First-principles data

- benitoite-type KCaP3O9: DFT (r2SCAN) total magnetic moment per atom 0.00 Bohr magnetons per atom
- TiIrZn [Pnma]: DFT (r2SCAN) total magnetic moment per atom 0.00 Bohr magnetons per atom
- B1 silver monofluoride: DFT (r2SCAN) total magnetic moment per atom 0.00 Bohr magnetons per atom
- Cu2TcI6 [P2_1/c]: DFT (r2SCAN) total magnetic moment per atom 0.00 Bohr magnetons per atom
- Ti3SiC [Cmcm]: DFT (r2SCAN) total magnetic moment per atom 0.00 Bohr magnetons per atom
- Ba3MgSb2O9 [P63/mmc]: DFT (r2SCAN) total magnetic moment per atom 0.00 Bohr magnetons per atom
- Ru2MnSn [Fm-3m]: DFT (r2SCAN) total magnetic moment per atom 0.00 Bohr magnetons per atom
- ilmenite-type nickel titanium oxide: DFT (r2SCAN) total magnetic moment per atom 0.00 Bohr magnetons per atom [observed: saturation moment per atom 0.446 μB (in a saturating field, 1.5 K, pulsed-field magnetisation)]
- CaPb [P4/mmm]: r2SCAN+rVV10 total magnetic moment per atom 0.00 Bohr magnetons per atom
- Rb3AuSn4 [Pmmn]: HSEsol total magnetic moment per atom 0.00 Bohr magnetons per atom
- Zr4Co2In4Ga [P2/m]: DFT (r2SCAN) total magnetic moment per atom 0.00 Bohr magnetons per atom
- Zr4Co4Si7 [I4/mmm]: DFT (r2SCAN) total magnetic moment per atom 0.00 Bohr magnetons per atom
- Na2Cd(SO4)2·2H2O [P21/c]: r2SCAN+rVV10 total magnetic moment per atom 0.00 Bohr magnetons per atom
- Ruddlesden-Popper Ca3Ti2O7: r2SCANh total magnetic moment per atom 0.00 Bohr magnetons per atom
- BaPtGe [P2_13]: DFT (r2SCAN) total magnetic moment per atom 0.00 Bohr magnetons per atom
- CaW3O9 [Cmcm]: DFT (r2SCAN) total magnetic moment per atom 0.00 Bohr magnetons per atom
- Co2Zn11 [I-43m]: DFT (r2SCAN) total magnetic moment per atom 0.11 Bohr magnetons per atom
- KNi3(PO4)(P2O7) [P21/c]: r2SCAN+U (remark: the magnetic order is undecided) total magnetic moment per atom 0.00 Bohr magnetons per atom
- CaBiVO5 [Pbca]: r2SCAN+U total magnetic moment per atom 0.00 Bohr magnetons per atom
- YNi4Ga6 [P-6m2]: DFT (r2SCAN) total magnetic moment per atom 0.00 Bohr magnetons per atom
- Sr9Cu2Zn4O14 [C2/m]: hybrid DFT (HSE06) total magnetic moment per atom 0.00 Bohr magnetons per atom
- Ba4Sr3Mg [P4/mmm]: DFT (r2SCAN) (remark: the magnetic order is undecided) total magnetic moment per atom 0.03 Bohr magnetons per atom
- CaFeSi2O6 hedenbergite: hybrid DFT (HSE06) total magnetic moment per atom 0.00 Bohr magnetons per atom
- AlB2-type yttrium diboride: DFT (r2SCAN) total magnetic moment per atom 0.00 Bohr magnetons per atom
- K2MnV2O7 [P-42_1m]: r2SCAN+U total magnetic moment per atom 0.00 Bohr magnetons per atom
- Sc2SnO2 [I4/mmm]: DFT (r2SCAN) total magnetic moment per atom 0.00 Bohr magnetons per atom
- wurtz-kesterite CZSiS: DFT (r2SCAN) total magnetic moment per atom 0.00 Bohr magnetons per atom
- TiRhSb [P4/nmm]: r2SCANh total magnetic moment per atom 0.00 Bohr magnetons per atom
- Cs2PaF7 [C2/c]: DFT (r2SCAN) total magnetic moment per atom 0.00 Bohr magnetons per atom
- Ga2VO4 [P4_122]: r2SCAN+U total magnetic moment per atom 0.00 Bohr magnetons per atom
- delafossite AgScO2: DFT (r2SCAN) total magnetic moment per atom 0.00 Bohr magnetons per atom
- orthorhombic CaVO3 [Pnma]: hybrid DFT (HSE06) total magnetic moment per atom 0.00 Bohr magnetons per atom